alpha-vanadium pentoxide in Pmmn by r2SCAN → bulk elastic modulus 65 GPa [expt.: bulk modulus 50 GPa]
tetragonal LaMoO4 in I41/a by r2SCAN → bulk elastic modulus 119 GPa
Ni4GeSi3 in P21/m by r2SCAN → bulk elastic modulus 172 GPa
rhombohedral N3Y4 in R-3m by r²SCAN+rVV10 → bulk elastic modulus 117 GPa
tetragonal GeSc5Te4 in I4/m by r2SCAN → bulk elastic modulus 65 GPa
triclinic C4Mn3NaO12 in P-1 by r²SCAN+U → bulk elastic modulus 88 GPa
tetragonal Nb3Se2 in I4/mmm by r2SCAN → bulk elastic modulus 59 GPa
orthorhombic ordered Mg0.25Cd0.25Zn0.5O in Pmn21 by r2SCAN → bulk elastic modulus 131 GPa
tetragonal AgO8TmW2 in I-4 by r2SCAN → bulk elastic modulus 103 GPa
Heusler ScPd2In in Fm-3m by r2SCAN → bulk elastic modulus 133 GPa
tetragonal FeInLi2O4 in I-4m2 by r²SCAN+U → bulk elastic modulus 124 GPa
triclinic CeHf3O8 in P-1 by r2SCAN → bulk elastic modulus 130 GPa
CuIn2AsTe2 in I-4m2 by r²SCAN+rVV10 → bulk elastic modulus 55 GPa
orthorhombic Ca3Ga2Zn3 in Cmcm by r2SCAN → bulk elastic modulus 48 GPa
ZnMoO4 in P2/c by r²SCAN+U → bulk elastic modulus 150 GPa
cubic AsK3Se3 in P213 by r²SCAN+rVV10 → bulk elastic modulus 17 GPa
Ti6ON2 in P-31m by r2SCAN → bulk elastic modulus 193 GPa
pseudobrookite O5Sc2Ti by r²SCAN+U+rVV10 → bulk elastic modulus 180 GPa
NaScS2 in R-3m by r2SCAN → bulk elastic modulus 57 GPa
monoclinic Nb5Se8 in C2/m by LDA → bulk elastic modulus 75 GPa
rhombohedral ILa5Te4 in R-3m by r²SCAN+rVV10 → bulk elastic modulus 58 GPa
monoclinic palladium sulfite (PdSO3) in P21/m by r²SCAN+rVV10 → bulk elastic modulus 49 GPa
trigonal Hf3LiSe6 in P-3m1 by r²SCAN+rVV10 → bulk elastic modulus 42 GPa
chalcopyrite BCuS2 by r²SCAN+rVV10 → bulk elastic modulus 127 GPa
orthorhombic CoGeMn in Pnma by r2SCAN → bulk elastic modulus 152 GPa
chiolite-type Cr3F14Na5 by r²SCAN+U → bulk elastic modulus 47 GPa
trigonal Bi2Ge2Se5 in P-3m1 by r²SCAN+rVV10 → bulk elastic modulus 40 GPa
trigonal ditungsten carbide (W2C) in P-31m by PBEsol → bulk elastic modulus 359 GPa
Ta4NbGe3 in I4/mcm by r2SCAN → bulk elastic modulus 206 GPa
orthorhombic B2GeNi5O10 in Pnma by r²SCAN+U → bulk elastic modulus 193 GPa
rhombohedral Ag2Ba3 in R-3 by r²SCAN+rVV10 → bulk elastic modulus 17 GPa
trigonal barium disilicide in P-3m1 by r2SCAN → bulk elastic modulus 55 GPa [expt.: BaSi2 (Pnma): bulk modulus 27.9 GPa]